First-principles data

- Bi3AsSeTe5 [Cm], on the lattice of Bi3SbSeTe5: r²SCAN theoretical band gap Eg 0.71 eV
- Mg2TiSiO6 [No. 146]: PBE0 theoretical band gap Eg 5.90 eV
- ZrCuSi2 [P4/nmm], -3% biaxial strain in the (001) plane, other dimensions held: AM05 theoretical band gap Eg 0.00 eV
- boron nitride [No. 194], starting from the NiAs-type structure: LDA theoretical band gap Eg 1.77 eV [observed: BN (hexagonal, P63/mmc): band gap = 6.4 eV (approximate)]
- gamma-Si3N4 [Fd-3m]: HSE03 theoretical band gap Eg 4.37 eV [observed: band gap = 4.8 eV (cubic spinel, powder, soft X-ray absorption and emission spectroscopy)]
- zinc blende indium antimonide, under an applied pressure of 8 GPa: B3LYP theoretical band gap Eg 1.29 eV [observed: InSb (zincblende, F-43m) at ambient pressure: band gap = 0.18 eV (298 K)]
- GaAlN2 [No. 156]: GLLB-SC theoretical band gap Eg 3.71 eV
- zinc-blende ZnS [F-43m], +3% biaxial strain in the (001) plane: GW (G₀W₀@PBE) theoretical band gap Eg 2.89 eV [observed: unstrained ZnS (sphalerite, F-43m): band gap = 3.6 eV]
- PbHgSeTe [No. 160], under an applied pressure of 2 GPa: GGA-PBEsol theoretical band gap Eg 0.00 eV
- WMoS3Se [No. 156], under an applied pressure of 2 GPa: PBE0@PBE theoretical band gap Eg 1.72 eV
- LuSi2NbO8 [No. 119], (001)-plane biaxial strain: -1.5%: LDA theoretical band gap Eg 2.87 eV
- HZO [No. 123]: GGA-PBE theoretical band gap Eg 3.42 eV
- WMo3Te8 [No. 25]: HSE06@PBE theoretical band gap Eg 1.12 eV
- IGZO [No. 160]: HSE theoretical band gap Eg 2.79 eV [observed: InGaZnO4 (phase not stated): band gap = 3.4 eV]
- BiSbAs2O10 [No. 2], (100)-plane biaxial strain: +1%: GGA-PBE theoretical band gap Eg 0.99 eV
- B2NP [No. 160]: AM05 theoretical band gap Eg 0.20 eV
- MgCdSSe [No. 156], (10-10)-plane biaxial strain: -1.6%: GW (G₀W₀@PBE) theoretical band gap Eg 2.34 eV
- calcium hexaboride [No. 221], (110)-plane biaxial strain: +2.4%: rVV10 theoretical band gap Eg 0.00 eV [observed: unstrained CaB6 (cubic hexaboride, Pm-3m): band gap = 1.15 eV (single crystal, ARPES combined with RIXS and x-ray absorption)]
- AgReS4 [No. 227]: PBE0@PBE theoretical band gap Eg 2.69 eV
- zirconium titanate [No. 115]: GW (G₀W₀@PBE) theoretical band gap Eg 3.78 eV [observed: ZrTiO4 (alloy, Pbcn): band gap = 3.65 eV (diffuse reflectance at room temperature)]
- tantalum pentoxide [No. 63]: LDA theoretical band gap Eg 3.04 eV [observed: Ta2O5 (phase not stated): band gap = 4.0 eV (n-type)]
- ZnSc2S4, sheet: HSE03 theoretical band gap Eg 0.00 eV
- Cd4S3Se [P3m1]: HSE06@PBE theoretical band gap Eg 1.64 eV
- RhCu [No. 51], under uniaxial strain of +2.4% in the [010] direction: GGA-PBE theoretical band gap Eg 0.00 eV